First-principles data

GW (G0W0 from PBE) gives tetragonal Ga2AlAs3 [I-4m2] a theoretical E_g (direct) of 1.392 eV.

mBJ predicts that orthorhombic SnHfSi2O8 [Imm2] has a theoretical E_g (direct) of 4.731 eV.

DFT-LDA predicts that alpha-SnO (remark: doubtful: the gap is so narrow that the bands may be crossed or inverted) has a theoretical E_g (direct) of 1.867 eV. In the lab, it shows a smallest direct gap of 2.5 eV.

GGA-PBE predicts that tetragonal Pb3SnTe4 [P4/mmm] has a theoretical E_g (direct) of 0.431 eV.

HSE06@PBE gives Li8ZrO6 [R-3] (+1.8% shear strain between [11-20] and [1-100]) a theoretical E_g (direct) of 7.208 eV.

HSE06@PBE predicts that β-Si3N4 [P63/m] (+0.75% biaxial strain in the (0001) plane) has a theoretical E_g (direct) of 6.093 eV. Experimentally, unstrained Si3N4 (Fd-3m) has a band gap of 4.85 eV (powder, soft X-ray emission and absorption).

PBE0@PBE predicts that trigonal InGaN2 [P3m1] (-1% uniaxial strain parallel to [11-20]) has a theoretical E_g (direct) of 1.934 eV. When In0.5Ga0.5N (alloy, wurtzite, P63mc) is measured, the band gap is 1.75 eV (film, 295 K, optical absorption).

HSE06@PBE predicts that orthorhombic BiSbSe3 [Pnma] (-1% uniaxial strain parallel to [010]) has a theoretical E_g (direct) of 1.252 eV.

PBE+D3(BJ) gives MgCu2SnS4 [I-4] (-0.75% uniaxial strain along [001]) a theoretical E_g (direct) of 0.501 eV. In the lab, MgCu2SnS4 (I-4) shows a band gap of 1.55 eV (film, optical absorption).

HSE06@PBE gives monoclinic LiBO2 [P2_1/c] (under biaxial strain of -1% in the (001) plane) a theoretical E_g (direct) of 7.426 eV. Experimentally, unstrained LiBO2 (P21/c) has an optical gap of 7.56 eV (vacuum-UV transmission cutoff).

HSEsol gives tetragonal Na2Si2O5 [P4/mmm] a theoretical E_g (direct) of 4.283 eV.

HSE predicts that Cd5S2Se3 [I-4m2] has a theoretical E_g (direct) of 1.621 eV.

GW (G0W0 from PBEsol) gives trigonal Li2SnN2 [P-3m1] (+2.25% shear deformation between [0001] and [1-100]) a theoretical E_g (direct) of 3.193 eV.

GGA-PBE gives Bi2ZrWO8 [C2] a theoretical E_g (direct) of 2.166 eV.

HSE06@PBE predicts that Pb2AlNbO6 [P4/mmm] has a theoretical E_g (direct) of 2.465 eV.

HSE06@PBE gives PbCdSSe [P3m1] (+1% uniaxial strain along [11-20]) a theoretical E_g (direct) of 1.325 eV.

HSE06@PBE gives cubic CsRbPtCl6 [F-43m] (at 4.5 GPa) a theoretical E_g (direct) of 2.931 eV.

PW91 predicts that orthorhombic Ge2SSe [Pmn2_1] (uniaxial [100] strain of -1.5%, laterally clamped) has a theoretical E_g (direct) of 0.957 eV. Measurements on unstrained Ge2SSe (alloy, Pnma) find a smallest direct gap of 1.38 eV (polarised absorption and photoreflectance).

HSE06@PBE gives beta-Sn3N4 a theoretical E_g (direct) of 1.301 eV. In experiments on Sn3N4 (γ, spinel, Fd-3m), the band gap is 1.55 eV.

B3LYP predicts that tetragonal Ti2CO2 [I-4m2] (at 8 GPa) has a theoretical E_g (direct) of 2.139 eV.

PBE+D3(BJ) predicts that monoclinic HfTiF8 [P2] has a theoretical E_g (direct) of 4.660 eV.

GGA-PBEsol predicts that ferroelectric NaNO2 (-1.6% uniaxial strain parallel to [001]) has a theoretical E_g (direct) of 2.589 eV. In experiments on unstrained NaNO2 (Imm2), the optical gap is 3.14 eV (single crystal, 298 K, approximate, optical absorption edge).

revPBE predicts that orthorhombic SnS [Pnma] (under biaxial strain of -1.6% in the (010) plane) has a theoretical E_g (direct) of 0.682 eV. In the lab, unstrained SnS (alpha-SnS, orthorhombic Pnma) shows a smallest direct gap of 1.39 eV (single crystal, 27 K, spectroscopic ellipsometry).

WC predicts that cubic Cs2TaNbO6 [Fm-3m] has a theoretical E_g (direct) of 1.535 eV.

HSE06@PBE predicts that trigonal GaAl2PAs2 [P3m1] (+2.25% (0001) biaxial strain, out-of-plane dimension fixed) has a theoretical E_g (direct) of 1.442 eV.

DFT-LDA predicts that trigonal TiSi5C6 [P3m1] has a theoretical E_g (direct) of 1.329 eV.

WC gives cubic Sr2PbZrO6 [Fm-3m] (at 2.5 GPa) a theoretical E_g (direct) of 2.879 eV.

rVV10 gives trigonal ScGe2SbTe5 [P3m1] (+4.5% shear deformation between [1-100] and [0001]) a theoretical E_g (direct) of 0.474 eV.

SCAN gives InGa3Se4 [P3m1] a theoretical E_g (direct) of 1.021 eV.

B3LYP predicts that tetragonal ZrO2 [P4_2/nmc] (under biaxial strain of -1.5% in the (110) plane) has a theoretical E_g (direct) of 6.000 eV. As measured, ZrO2 (tetragonal, P42/nmc) has a smallest direct gap of 5.87 eV (film, nanostructure, 5 nm layers in Al2O3 nanolaminate, Al2O3 absorption subtracted, optical transmission and reflection).

LDA (VWN) gives PbFCl [F-43m] (on the lattice of BaFCl) a theoretical E_g (direct) of 3.836 eV. In experiments on unstrained PbFCl (P4/nmm), the optical gap is 4.59 eV (single crystal, transmission edge).

optB88-vdW gives rhombohedral MgZnO2 [R-3m] (under biaxial strain of -2.4% in the (0001) plane) a theoretical E_g (direct) of 3.033 eV. In the lab, MgZnO2 (alloy, P63mc) shows a band gap of 4.5 eV (film).